First-principles data

AlBNP in R3m by PBE+D3(BJ) → lattice constant a 3.152 Å, unit cell dimension c 15.85 Å, density ρ 3.025 g/cc, mean NN distance 1.764 Å, shortest bond length from N to its first coordination sphere 1.591 Å, distance from N to its farthest first-shell neighbor 1.591 Å
BeZnSeTe in P3m1, -0.75% biaxial strain in the (0001) plane by DFT (PBEsol) → lattice constant a 3.936 Å, unit cell dimension c 6.548 Å, density ρ 5.310 g/cc, mean NN distance 2.326 Å, shortest bond length from Be to its first coordination sphere 2.222 Å, distance from Be to its farthest first-shell neighbor 2.423 Å
wurtzite AlN in P63mc, at 20 GPa by DFT (PBEsol) → lattice constant a 3.035 Å, unit cell dimension c 4.820 Å, density ρ 3.540 g/cc, mean NN distance 1.839 Å, shortest bond length from N to its first coordination sphere 1.839 Å, distance from N to its farthest first-shell neighbor 1.852 Å; vs observed: AlN (P63mc) at ambient pressure: density 3.3 g/cm³ (ceramic, 99% purity); AlN (wurtzite, P63mc) at ambient pressure: a = 3.111 Å
MgGeN2 in R-3m, +1.6% uniaxial strain along [0001] by DFT (PBEsol) → lattice constant a 2.961 Å, unit cell dimension c 15.16 Å, density ρ 5.406 g/cc, mean NN distance 2.087 Å, shortest bond length from N to its first coordination sphere 2.044 Å, distance from N to its farthest first-shell neighbor 2.214 Å; vs observed: unstrained MgGeN2 (Pna21): density 4.41 g/cm³ (X-ray density, X-ray powder diffraction)
perovskite potassium magnesium hydride, uniaxial [111] strain of -2.25% by DFT (PBEsol) → lattice constant a 3.946 Å, density ρ 1.795 g/cc, mean NN distance 2.132 Å, shortest bond length from Mg to its first coordination sphere 1.973 Å, distance from Mg to its farthest first-shell neighbor 1.973 Å, ⟨ε⊥⟩ 0.281 %; vs observed: unstrained KMgH3 (Pm-3m): a = 4.028 Å (293 K, X-ray powder diffraction)
Cu3Au-type TaIr3 by DFT (PBEsol) → lattice constant a 3.885 Å, density ρ 21.45 g/cc, mean NN distance 2.747 Å; vs observed: a = 3.889 Å (diffraction), density 20.6 g/cm³ (approximate)
aluminium arsenide, uniaxial [111] strain of -1% by DFT (PBEsol) → lattice constant a 5.663 Å, density ρ 3.727 g/cc, mean NN distance 2.445 Å, shortest bond length from As to its first coordination sphere 2.445 Å, distance from As to its farthest first-shell neighbor 2.455 Å, ⟨ε⊥⟩ 0.214 %; vs observed: unstrained AlAs (F-43m): density 3.73 g/cm³ (300 K); unstrained AlAs (cubic, F-43m): a = 5.662 Å
AlCu in P-6m2 by DFT (PBEsol) → lattice constant a 2.753 Å, unit cell dimension c 4.030 Å, density ρ 5.682 g/cc, mean NN distance 2.566 Å; vs observed: AlCu (η, C2/m): density 5.31 g/cm³
Be in P63/mmc, -2.4% uniaxial strain along [0001] by DFT (PBEsol) → lattice constant a 2.256 Å, unit cell dimension c 3.479 Å, density ρ 1.952 g/cc, mean NN distance 2.173 Å, shortest bond length from Be to its first coordination sphere 2.173 Å, distance from Be to its farthest first-shell neighbor 2.256 Å; vs observed: unstrained Be (hcp, P63/mmc): a = 2.286, c = 3.583 Å (291 K); unstrained Be (α, P63/mmc): density 1.85 g/cm³
MgZnO2 in P3m1, (0001) biaxial strain, ε = +1.5% by DFT (PBEsol) → lattice constant a 3.314 Å, unit cell dimension c 5.023 Å, density ρ 4.229 g/cc, mean NN distance 1.982 Å, shortest bond length from Mg to its first coordination sphere 1.976 Å, distance from Mg to its farthest first-shell neighbor 1.998 Å
YGa2 in P6/mmm, (11-20) biaxial strain, ε = -0.75% by DFT (PBEsol) → lattice constant a 4.141 Å, unit cell dimension c 4.016 Å, density ρ 6.322 g/cc, mean NN distance 2.633 Å, shortest bond length from Ga to its first coordination sphere 2.392 Å, distance from Ga to its farthest first-shell neighbor 2.400 Å; vs observed: unstrained YGa2 (P6/mmm): a = 4.2, c = 4.1 Å
TiS in P-6m2 by DFT (r2SCAN) → lattice constant a 3.266 Å, unit cell dimension c 3.212 Å, density ρ 4.474 g/cc, mean NN distance 2.477 Å; vs observed: a = 3.287, c = 3.21 Å (powder); TiS (P63/mmc): density 4.57 g/cm³ (x-ray)
elemental ruthenium by DFT (PBEsol) → lattice constant a 2.689 Å, unit cell dimension c 4.249 Å, density ρ 12.62 g/cc, mean NN distance 2.631 Å, shortest bond length from Ru to its first coordination sphere 2.631 Å, distance from Ru to its farthest first-shell neighbor 2.689 Å; vs observed: a = 2.706, c = 4.282 Å (hcp), density 12.2 g/cm³ (hcp, 293 K)
villiaumite (sodium fluoride) by DFT (PBEsol) → lattice constant a 4.645 Å, density ρ 2.783 g/cc, mean NN distance 2.323 Å, mean bond length at the F site for 6-fold coordination 2.323 Å; vs observed: a = 4.62 Å (cubic), density 2.806 g/cm³
L12 TiIr3 by DFT (PBEsol) → lattice constant a 3.834 Å, density ρ 18.39 g/cc, mean NN distance 2.711 Å; vs observed: a = 3.845 Å (diffraction)
zinc-blende AlP in F-43m by DFT (PBEsol) → lattice constant a 5.476 Å, density ρ 2.344 g/cc, mean NN distance 2.371 Å, shortest bond length from Al to its first coordination sphere 2.371 Å, distance from Al to its farthest first-shell neighbor 2.371 Å; vs observed: a = 5.42 Å (zinc blende), density 2.42 g/cm³ (zincblende, 298 K)